WNb₆Pd (I4/mmm, no. 139) was studied in r2SCAN, where its mean atomic volume equals 17.3 Å³/atom.
GdRu₂ (Fd3̄m, no. 227) (in the GdFe₂ lattice) was studied in r2SCAN, where its electronic density of states near the Fermi level (within about 0.2 eV) equals 0.947 states/eV per atom, its spin polarization near EF equals -20.82 % and its largest local magnetic moment (spin contribution) equals 7.122 μ_B.
Within PBEsol, EuMg6In2 (P4/mmm) is found to have a lowest zone-center optical phonon frequency (negative if imaginary) of 58.27 cm^-1.
Within r2SCAN, Al₇P₂As₂Sb₃ (R3m, no. 160) is found to have an electron effective mass of 0.36 m_e.
Within r2SCAN, L10 NiFe (shear strain of +1.2% between the [001] and [100] directions) is found to have a lowest zone-center optical phonon frequency (negative if imaginary) of 212.2 cm^-1.
Within AM05, Ti2FeIr2PdAl2 (P-4m2) (-2% biaxial strain in the (001) plane) is found to have a magnetic moment per atom of 0.06 Bohr magnetons per atom.
ScGaN2 (Cm) (+1% uniaxial strain along [010]) was studied in r2SCAN, where its energy relative to the unstrained structure equals 0.768 meV per atom and its uniaxial stress (+ tensile, − compressive) equals 1.941 GPa.
Within MACE-MPA-0 (machine-learned potential), Na₃AuO (Pm3̄m, no. 221) is found to have a K0 of 35 GPa.
InGa₃PSb₃ (P3m1, no. 156) (-1% axial strain in the [0001] direction) was studied in r2SCAN (remark: without LO-TO splitting), where its maximum zone-center phonon frequency (no LO-TO splitting) equals 345 cm^-1.
Within rSCAN, Ti2IrRhSb2 (P-4m2) is found to have a calculated band gap of 0.98 eV.
TaSiC₂ (P6₃mc, no. 186) was studied in PET-OMAD-S (machine-learned potential) (remark: without LO-TO splitting), where its maximum zone-center phonon frequency (no LO-TO splitting) equals 742 cm^-1.
When unstrained ZnTe (P63mc) is measured, the volume is 27.59 Å³/atom (diffraction). Within PBEsol+D3(BJ), hexagonal ZnTe (P6₃mc, no. 186) (+3% isotropic strain within the (112̄0) plane) is found to have a mean atomic volume of 28.8 Å³/atom.